| Formula | Symmetry | System | Method | Remark | top zone-centre optical mode [cm⁻¹] | experiment |
|---|---|---|---|---|---|---|
| WC-type niobium nitride | #187 | +2% biaxial strain in the (11-20) plane, other dimensions held | GGA-PBEsol | without LO-TO splitting | 494 | - |
| InAlN2 | R3m | +1.6% biaxial strain in the (0001) plane | GGA-PBEsol | without LO-TO splitting | 704 | - |
| ScY2AlN4 | Cmmm | - | DFT-LDA | without LO-TO splitting | 683 | - |
| zincite (zinc oxide) | - | +1.5% uniaxial strain along [0001] | Tersoff (force field) | without LO-TO splitting | 659 | unstrained ZnO (P63mc): highest zone-centre phonon 551.7 cm⁻¹ (single crystal, 10 K, inelastic neutron scattering) |
| AgPdSn2 | #164 | - | GGA-PBEsol | without LO-TO splitting | 194 | - |
| 2H-SnS2 | P-3m1 | +1% biaxial strain in the (0001) plane, other dimensions held | DFT-LDA | without LO-TO splitting | 330 | unstrained SnS2 (P-3m1): highest zone-centre phonon 339 cm⁻¹ (single crystal, room-temperature far-infrared reflectivity) |
| Cu2TaTi | #123 | on the lattice of TiTaRu2 | GGA-PBEsol | without LO-TO splitting | 208 | - |
| β-SrCN2 | R-3m | - | GGA-PBEsol | without LO-TO splitting | 2045 | - |